Computed values

According to PBE, GaAlBP$_3$ [P3m1] has an average volume per atom of 17.7 Å³/atom.
According to PET-MAD-S 1.6 (machine-learned potential), CdBe$_4$S$_3$Se$_2$ [R3m] has an average volume per atom of 17.5 Å³/atom.
At the mBJ level, YGa$_2$N$_3$ [C2/c] (on the lattice of YSc2N3) shows a m$_e$* of 0.18 m_e.
At the PBE level, HfTiGe2Si2 [F222] shows a B$_0$ of 125 GPa.
At the r2SCAN level, chalcopyrite AgGaSe$_2$ shows an elastic modulus C$_{33}$ of 67.57 GPa, an elastic modulus C$_{44}$ of 15.28 GPa, a ν$_H$ of 0.380, a longitudinal wave velocity of the polycrystalline aggregate of 3.760 km/s, a transverse sound velocity v$_t$ of the polycrystalline aggregate of 1.657 km/s and a Debye characteristic temperature from elastic data of 190.5 K. In the lab, it shows a C33 of 70.7 GPa (inelastic neutron scattering), a C44 of 21.2 GPa (inelastic neutron scattering) and a Debye temperature of 156 K (chalcopyrite).
At the MACE-MPA-0 (machine-learned potential) level, AgCu$_3$Ni$_2$Sn$_2$ [Amm2] (at 4 GPa) shows an average volume per atom of 14.2 Å³/atom.
At the PBEsol level, CoRu$_2$ [P-3m1] shows an average volume per atom of 12.4 Å³/atom.
According to PW91, a nanosheet of ordered Mo$_{0.25}$W$_{0.75}$S$_{0.5}$Se$_{1.5}$ (+2% biaxial strain in its plane) (remark: doubtful) has an E$_{vac}$ − E$_{CBM}$ of 4.14 eV.
According to r2SCAN, MoIrGe$_2$ [P2$_1$] (-2.4% biaxial strain in the (001) plane, other dimensions held) has a density of states within about 0.2 eV of the Fermi energy of 0.561 states/eV per atom.
At the SCAN level, Hf$_3$CN$_2$ [Immm] (remark: doubtful: it includes the strain energy of another functional's geometry) shows an E$_f$ of -1.75 eV per atom.
According to PBEsol, Ag$_2$CuSn [Pmm2] has an a-axis length of 4.594 Å, a lattice constant b of 5.900 Å, a lattice constant c of 4.964 Å, a calculated density of 9.825 g/cm3, an average nearest-neighbor distance ⟨d$_{NN}$⟩ of 2.816 Å and a shortest Sn–X distance (X in the first shell) of 2.808 Å.
At the r2SCAN level, PtCo3SiGe3 [Pm] (remark: doubtful: it includes the strain energy of another functional's geometry) shows an E$_f$ of -0.24 eV per atom.
According to PBE, ordered SrHf$_{0.5}$Zr$_{0.5}$O$_3$ [I4/m] has a calculated min. direct gap of 3.929 eV.
According to SevenNet-0 (machine-learned potential), MnGa$_4$ [Im-3m] (+1.5% uniaxial strain along [111]) has an E(ε) − E(0) of 0.991 meV per atom and a uniaxial tensile stress (negative in compression) of 1.203 GPa.
At the SevenNet-l3i5 (machine-learned potential) level, NbSi5C5Sn [Pm] shows an E$_f$ of 0.12 eV per atom.
According to LDA, bcc Fe [Im-3m] has an average volume per atom of 10.5 Å³/atom. As measured, it has a volume of 11.73 Å³/atom (diffraction).
At the PBE level, ordered Hf$_{0.25}$Zr$_{0.75}$O$_2$ [I-42m] shows a calculated bandgap energy of 4.12 eV.
At the PBE level, InBN$_2$ [P3m1] (remark: doubtful) shows a mean high-frequency relative permittivity of 8.311 and a n$_{avg}$ (long-wavelength limit, mean over directions) of 2.883.
At the PBEsol0 level, ordered InSb$_{0.25}$As$_{0.75}$ [P3m1] (-0.8% biaxial strain in the (0001) plane) shows a calculated min. direct gap of 0.737 eV.
At the PBEsol level, PbFe$_2$SnO$_6$ [R3] (-2.4% uniaxial strain along [0001], other dimensions held) shows a total magnetic moment per atom of 0.00 μB per atom.
According to AM05, delta′-NbN [P63/mmc] (started as NiAs type) has a calculated bandgap energy of 0.00 eV. Experimentally, NbN (δ, cubic, Fm-3m) has a band gap of 0 eV (a metal, no gap).
According to revTPSS, bcc In has an average volume per atom of 25.5 Å³/atom. In experiments on In (I4/mmm), the volume is 26.14 Å³/atom (diffraction).
At the PBEsol level, VSi [Amm2] shows a density of states within about 0.2 eV of the Fermi energy of 0.558 states/eV per atom and a ⟨v$_F$⟩ of 4.420 10⁵ m/s.
According to SCAN, a sheet of SnSe2 (+3% biaxial strain in its plane) has an E(ε) − E(0) of 18.37 meV per atom and an average in-plane stress (tensile positive) of 2.061 N/m.